MnP in Pnma, #62, (100) facet, 7.8 Å film
functional: r2SCAN meta-GGA
remark: doubtful
density of states within about 0.2 eV of the Fermi level: 0.922 states/eV per atom

NiSeS in P21/c, #14, (001) facet, 5.7 Å film
functional: DFT (PBE)
remark: doubtful
density of states within about 0.2 eV of the Fermi level: 0.599 states/eV per atom

GeSe, neutral Ge vacancy in a sheet, 36-atom cell
functional: DFT (PBE)
work function: 4.87 eV

β-HgS in F-43m, #216, (110) facet, 6.2 Å film
functional: PW91
ionization energy: 5.45 eV
measured: HgS (phase not stated): ionisation energy 5.9 eV (photoelectric threshold)

CoCuAl2, (110) film, about 10 Å thick
functional: r2SCAN meta-GGA
net moment: 0.15 μB/atom

ordered GaSb0.25P0.75 in P-43m, #215
functional: PET-MAD-S 1.6 (machine-learned potential)
shear modulus (Hill average): 43.38 GPa
Young's modulus (Hill average): 107.5 GPa
energy of mixing from GaP and GaSb in the F-43m structure: 66.12 meV/atom
Poisson's ratio (Hill average): 0.239
Vickers hardness (empirical estimate): 6.550 GPa
longitudinal speed of sound in a polycrystal: 5.241 km/s

TaGe2 in P6222, #180, (0001) facet, 4.5 Å film
functional: PET-OMAD-S (machine-learned potential)
remark: doubtful
surface energy: 1.71 J/m2

BeLiAs in P4/nmm, #129, (001) facet, 12.1 Å film
functional: PBEsol+D3(BJ)
electron affinity: 2.07 eV

HfSn3S8 in Cm, Sb substituting for Sn (site 3 of 3), 1 in 6
functional: DFT (PBE)
remark: doubtful: the moment doesn't fit the electron count, so bands are partly filled on this k-mesh
net spin moment of the cell: 0.555 μB
largest spin moment on one atom: 0.076 μB

ordered Hg0.4Zn0.6Te0.2S0.4Se0.4 in Pm, #6
functional: DFT (PBE)
volume: 26.0 Å³/atom

Ga2In3N2As3 in Cm, #8
functional: DFT (PBE)
mean distance from Ga to its 2 nearest neighbours: 2.093 Å

LiZn in Cmmm
functional: r2SCAN meta-GGA
volume: 14.3 Å³/atom
measured: LiZn (Fd-3m): volume 15.14 Å³/atom (diffraction)

hcp Ru in P63/mmc, (11-20) surface, 5.4 Å film
functional: DFT (PBE)
density of states within about 0.2 eV of the Fermi level: 1.604 states/eV per atom

SnAuNi2 in Fm-3m, #225, (110) facet, 6.5 Å film
functional: DFT (PBEsol)
density of states within about 0.2 eV of the Fermi level: 0.624 states/eV per atom

ordered Sn0.5Ge0.5O in P4/nmm, #129, neutral Ge-on-Sn antisite defect, 32-atom cell
functional: PBEsol0
calculated widest gap near the Fermi level: 2.263 eV
calculated gap between filled and empty levels: 2.263 eV

ordered Mg0.4Zn0.6O in R3m, #160, Cd-for-Zn substitution (site 2 of 3), 1 in 9
functional: PET-OMat-S (machine-learned potential)
substitution energy: 1.05 eV

3R-WS2, In-for-W substitution, 1 in 16
functional: DFT (PBE)
remark: doubtful: it includes the strain energy of another functional's geometry
substitution energy: 5.20 eV

γ-GaSe in R3m, neutral Ga vacancy (site 1 of 2), under +2% of biaxial strain in the (0001) plane, 64-atom cell
functional: PBE+D3(BJ)
mean outward shift of the defect site's first shell of neighbours: -0.571 Å
largest shift of a host atom: 1.207 Å

Ge3N4 in I-43d, #220, neutral N vacancy, 28-atom cell
functional: revPBE
remark: doubtful
net spin moment of the cell: 0.111 μB
largest spin moment on one atom: 0.005 μB

ordered Mg0.5Zn0.5 in Pmmn, #59, (100) facet, 7.8 Å film
functional: DFT (PBE)
surface energy: 0.68 J/m2

ordered In0.8Ga0.2P in R3m, #160
functional: DFT (PBE)
hole mass (harmonic mean over directions): 0.127 m_e

Hg5S2Se2Te in Imm2
functional: Stillinger-Weber (force field)
lowest optical phonon at the zone centre (negative if imaginary): 34.66 cm⁻¹

Ir2AgMn9N3 in P-3m1, #164
functional: DFT (PBE)
calculated band gap: 0.00 eV

Ti2HfN3 in I4/mmm, #139, (110) facet, 4.4 Å film
functional: DFT (PBE)
surface energy: 1.36 J/m2

Mo2Si3C5 in R3m, #160
functional: DFT (PBE)
lattice constant a: 3.117 Å
lattice constant c: 40.76 Å

CdMnSe2 in Cm, S substituting for Se (next to 3 Cd and 1 Mn), 1 in 16
functional: r2SCAN meta-GGA
lattice constant a: 7.293 Å
lattice constant b: 4.244 Å
lattice constant c: 7.320 Å
mean distance from the doped site to its 4 nearest neighbours: 2.515 Å
change in volume per atom: -0.856 %

wurtzite GeC, (10-10) facet, 14.0 Å film, hydrogen-capped
functional: HSE06@PBE
calculated smallest direct gap: 3.434 eV

GeSiN2O in P21, (100) surface, 9.6 Å film
functional: WC
remark: doubtful: it includes the strain energy of another functional's geometry
surface energy: 1.73 J/m2

W2TaN3 in R32, #155, Bi-for-Ta substitution, under +2% of biaxial strain in the (0001) plane, 1 in 4
functional: rev-vdW-DF2
remark: doubtful: it includes the strain energy of another functional's geometry
substitution energy: 6.10 eV

ordered KCl0.5Br0.5 in R-3m, #166, (11-20) facet, 6.8 Å film
functional: DFT (PBEsol)
electron affinity: 1.62 eV

HfSSe in C2/m, sheet, 2 layers
functional: DFT-LDA
electron affinity: 5.49 eV

Si4Ge3Sn in P3m1, Sb substituting for Si (next to 4 Si), 1 in 16
functional: SCAN
calculated gap between filled and empty levels: 0.000 eV